{"compound": "Al₂Co₃Nb", "space_group": "P4/mmm", "method": "DFT (r2SCAN)", "volume [Å³/atom]": 12}
{"compound": "CuInTe₂", "space_group": "I-42d", "system": "-2% biaxial strain in the (001) plane", "method": "DFT (r2SCAN)", "volume [Å³/atom]": 30, "measured": "unstrained CuInTe2 (I-42d): volume 29.33 Å³/atom (diffraction)"}
{"compound": "ordered MgS₀.₁₂₅Se₀.₈₇₅", "space_group": "P3m1", "method": "DFT (PBEsol)", "volume [Å³/atom]": 26}
{"compound": "AgAlGeS₄", "space_group": "I-4", "system": "+1% uniaxial strain along [001]", "method": "DFT (PBEsol)", "volume [Å³/atom]": 22}
{"compound": "Li3MgIn4", "space_group": "P-4m2", "method": "DFT (PBEsol)", "volume [Å³/atom]": 21}
{"compound": "CsNbO3", "space_group": "R3m", "method": "r2SCAN+D3(BJ)-ATM", "volume [Å³/atom]": 15, "measured": "CsNbO3 (P21/c): volume 18.67 Å³/atom (diffraction)"}
{"compound": "chalcopyrite AgGaS₂", "system": "+1.6% biaxial strain in the (100) plane", "method": "DFT (r2SCAN)", "volume [Å³/atom]": 22, "measured": "unstrained AgGaS2 (I-42d): volume 21.15 Å³/atom (diffraction)"}
{"compound": "SbNi2GaO6", "space_group": "R3", "method": "DFT (r2SCAN)", "volume [Å³/atom]": 10}
{"compound": "AuCaIn₄IrSr", "space_group": "P1", "system": "-1% biaxial strain in the (001) plane", "method": "PET-MAD-S 1.6 (machine-learned potential)", "volume [Å³/atom]": 24}
{"compound": "ordered Zn₀.₂Cd₀.₈Se", "space_group": "I-4", "method": "r2SCAN-L", "volume [Å³/atom]": 28}
{"compound": "CNTi₂", "space_group": "P-3m1", "method": "DFT (PBEsol)", "volume [Å³/atom]": 10}
{"compound": "InSiZr₆", "space_group": "P-6m2", "method": "PET-OMAD-S (machine-learned potential)", "volume [Å³/atom]": 20}